Calculated properties

orthorhombic Si3Ge2C3 [Cmm2], +0.75% biaxial strain in the (001) plane / PET-MAD-S 1.6 (machine-learned potential) / E_strained − E_unstrained 1.363 meV atom⁻¹ / mean in-plane stress σ∥ (positive = tensile) 2.109 GPa
CoI2 (cobalt diiodide), atomically thin sheet / HSE / magnetic moment per atom 0.33 μB per atom
NaAgCuF4 [Pc], +6.75% shear strain between [010] and [001] / PBEsol+U (remark: doubtful) / electron effective mass m* 2.22 mₑ
HfV3Nb2N6 [P3m1] / GGA-PBEsol / formation energy per atom -1.24 eV per atom
hexagonal Sc2InGaO6 [P-6m2] / GGA-PBEsol / atomic volume 12.1 Å³/atom
monoclinic Mg5HgSTe2Se3 [Cm], +1.2% biaxial strain in the (100) plane / GGA-PBEsol / harmonic mean of the directional hole effective masses 0.405 mₑ / E_strained − E_unstrained 1.370 meV atom⁻¹ / mean in-plane stress σ∥ (positive = tensile) 0.663 GPa
tetragonal NaSr2SiI [P4mm] / PBEsol+D3(BJ) / computed electronic band gap 0.00 eV
hexagonal Mn2AlAs3 [P-6m2] / GGA-PBEsol (remark: doubtful) / degree of spin polarisation around EF -8.87 %
cubic NiAl2 [Fm-3m], on the lattice of AuAl2 / EAM (force field) / elastic tensor component C11 29.86 GPa / elastic tensor component C12 37.74 GPa / elastic tensor component C44 -21.27 GPa
orthorhombic Sc2InGaN4 [Pmm2] / GGA-PBEsol (remark: without LO-TO splitting) / maximum zone-center phonon frequency (no LO-TO splitting) 627 cm-1
tetragonal CoNiAl2 [P4/mmm] / GGA-PBEsol / atomic volume 11.5 Å³/atom
tetragonal Ba2ZrSnO6 [P4/mmm] / vdW-DF-C09 / electron effective mass m* 0.38 mₑ
rhombohedral LaTiAl2O6 [R32] / MACE-MPA-0 (machine-learned potential) / atomic volume 10.4 Å³/atom
trigonal GeSi5C5Sn [P3m1], -0.5% biaxial strain in the (0001) plane / GFN1-xTB (tight binding) / computed electronic band gap 0.00 eV
InGaO3 [R-3], -2.4% uniaxial strain along [1-100] / revPBE (remark: doubtful) / harmonic mean of the directional hole effective masses 1.460 mₑ
hexagonal ScB5N6 [P-6m2] / LDA / electronic density of states near the Fermi level (within about 0.4 eV) 0.128 states/eV per atom
monoclinic TiPt2PdSi4 [Pm] / LDA / formation energy per atom -0.65 eV per atom
Cs2NiP2O7 [Cc] / PBE+U / a 7.626 Å / b lattice parameter 13.14 Å / unit-cell parameter c 10.08 Å / cell angle beta (conventional cell) 110.8 °
SrC2-II [C2/c], -1% uniaxial strain along [001] / GGA-PBE / electron effective mass m* 0.52 mₑ
AlN (aluminum nitride), -0.8% uniaxial strain along [0001] / LDA / harmonic mean of the directional hole effective masses 0.698 mₑ / E_strained − E_unstrained 0.720 meV atom⁻¹ / uniaxial stress (+ tensile, − compressive) -2.529 GPa
rhombohedral InAlO3 [R3] / PBE+D4 (remark: doubtful: it includes the strain energy of another functional's geometry) / formation energy per atom -2.32 eV per atom
orthorhombic CoAuSn8 [C222] / GGA-PBEsol / longest Sn bond length in the first coordination shell 3.208 Å
monoclinic HfZrMo4N6 [C2/m], on the lattice of HfZrTi4N6 / PW91 / electronic density of states near the Fermi level (within about 0.4 eV) 0.546 states/eV per atom
cubic NbN (niobium mononitride) [Fm-3m] / SevenNet-0 (machine-learned potential) / atomic volume 11.0 Å³/atom [experiment: volume = 10.47 Å³/atom (diffraction)]
GeO, sheet / GGA-PBE / electron effective mass m* 0.52 mₑ
orthorhombic Y2CoO4 [Cmce] / PBE+U / highest spin moment of any atom 2.610 μ_B
Cs2Ag8Te3Se3 [Pmm2] / MACE-MPA-0 (machine-learned potential) / atomic volume 28.4 Å³/atom
triclinic BaFe2P2O8 [P-1] / r²SCAN / magnetic moment per atom 0.00 μB per atom
rhombohedral Hg2Mg3S2Se3 [R3m] / PET-OMat-S (machine-learned potential) / lowest ω_opt(Γ) (< 0 if imaginary) 23.51 cm-1
hexagonal close-packed palladium / r²SCAN / electronic density of states near the Fermi level (within about 0.2 eV) 2.190 states/eV per atom / average Fermi velocity 2.618 10⁵ m/s
monoclinic Hf2ZrTiO8 [P2/m] / GGA-PBEsol (remark: doubtful) / electron effective mass m* 1.49 mₑ
monoclinic Cd8SSe7 [Pm] / GGA-PBEsol / a 6.993 Å / b lattice parameter 4.285 Å / unit-cell parameter c 14.84 Å / ρ_calc 5.542 g/cc / avg. NN distance rNN 2.609 Å / cell angle beta (conventional cell) 90.02 °